Q: What does PBEsol give for Mo4GaGeC2 (space group P-6m2)?
A: The V/N is 13 Å³/atom.

Q: What does HSE06 give for Ga<sub>2</sub>ZnGd<sub>9</sub> (space group Cmmm, no. 65)?
A: The V/N is 29 Å³/atom.

Task: estimate the r²SCAN+D3(BJ) result for SnNbS<sub>2</sub>Se<sub>2</sub> (space group R3m, no. 160) (under an applied pressure of 3 GPa).
Answer: V/N 21 Å³/atom

Q: What does vdW-DF give for SBr<sub>3</sub> (space group Cm, no. 8)?
A: The V/N is 33 Å³/atom.

Q: What does PET-OMat-S (machine-learned potential) give for GaIn<sub>4</sub>Au<sub>3</sub>Ba<sub>2</sub> (space group P-4m2, no. 115) (-0.5% biaxial strain parallel to (100))?
A: The V/N is 27 Å³/atom.

Q: What does HSE06 give for LaMn2 (space group Fd-3m) (remark: not the ground state; doubtful)?
A: The V/N is 26 Å³/atom.

Task: estimate the GFN1-xTB (tight binding) result for GaPdW<sub>4</sub>S<sub>8</sub> (space group F-43m, no. 216).
Answer: V/N 19 Å³/atom

Q: What does HSE06 give for CaBa<sub>2</sub>As<sub>2</sub> (space group Ibam, no. 72)?
A: The V/N is 36 Å³/atom.

Task: estimate the LDA result for Al<sub>2</sub>In<sub>4</sub>N<sub>3</sub>As<sub>3</sub> (space group P3m1, no. 156).
Answer: V/N 19 Å³/atom

When C12H6N2O2S (P21/c) at ambient pressure is measured, the volume is 10.99 Å³/atom (120 K, diffraction).
Q: What does r²SCAN+D4 give for C<sub>12</sub>H<sub>6</sub>N<sub>2</sub>O<sub>2</sub>S (space group P2<sub>1</sub>/c, no. 14) (under an applied pressure of 6 GPa)?
A: The V/N is 9 Å³/atom.

Task: estimate the HSE06 result for CoAl (space group Pnma, no. 62).
Answer: V/N 12 Å³/atom

Q: What does PBEsol give for AgPd<sub>4</sub>Mo (space group Pmmm, no. 47)?
A: The V/N is 15 Å³/atom.

In experiments on TiBaO3 (Pm-3m), the volume is 13.61 Å³/atom (diffraction).
Q: What does r²SCAN give for cubic perovskite TiBaO<sub>3</sub>?
A: The V/N is 13 Å³/atom.

Task: estimate the HSE06 result for Hg<sub>3</sub>Pb<sub>2</sub>S<sub>4</sub>Se (space group Imm2, no. 44).
Answer: V/N 30 Å³/atom

Q: What does Stillinger-Weber (force field) give for ordered Zn<sub>0.75</sub>Hg<sub>0.25</sub>Se (space group Cm, no. 8)?
A: The V/N is 24 Å³/atom.

Q: What does rVV10 give for C<sub>2</sub>P<sub>2</sub>O<sub>6</sub>Te<sub>2</sub> (space group C2/c, no. 15) (under an applied pressure of 6 GPa)?
A: The V/N is 12 Å³/atom.

Q: What does HSE06+D3 give for Kr (space group Fm-3m, no. 225) (under an applied pressure of 2 GPa)?
A: The V/N is 38 Å³/atom.

Task: estimate the r²SCAN result for PtSnS<sub>4</sub> (space group P-4m2, no. 115).
Answer: V/N 22 Å³/atom

Q: What does r²SCAN give for In3GaAs2Sb2 (space group Pmm2) (-0.5% uniaxial strain along [010])?
A: The V/N is 30 Å³/atom.

In experiments on CClN (Pmmn) at ambient pressure, the volume is 21.63 Å³/atom (diffraction).
Q: What does vdW-DF3-opt1 give for CClN (space group I4mm) (at 4.5 GPa)?
A: The V/N is 17 Å³/atom.

Q: What does PBEsol give for TiNi4Pt5 (space group P4/mmm)?
A: The V/N is 13 Å³/atom.

Task: estimate the PET-OMAD-S+D3(BJ) (machine-learned potential) result for ZnAg<sub>2</sub>SiSe<sub>2</sub>Te<sub>2</sub> (space group C2, no. 5).
Answer: V/N 25 Å³/atom

Task: estimate the rev-vdW-DF2 result for HSF (space group P2<sub>1</sub>2<sub>1</sub>2<sub>1</sub>, no. 19) (remark: doubtful: it relaxed to a cell whose proportions differ from the given one's by over 8%).
Answer: V/N 12 Å³/atom

Experimentally, C4H11NO2 (P21/c) has a volume of 7.95 Å³/atom (200 K, diffraction).
Q: What does rVV10 give for C<sub>4</sub>H<sub>11</sub>NO<sub>2</sub> (space group P2<sub>1</sub>/c, no. 14)?
A: The V/N is 8 Å³/atom.